Computed values

Compound; Symmetry; Functional; Average volume per atom [A^3/atom]; observed
AgBiO3; C2/m; PBEsol; 15.1; AgBiO3 (R-3): volume = 14.81 Å³/atom (diffraction)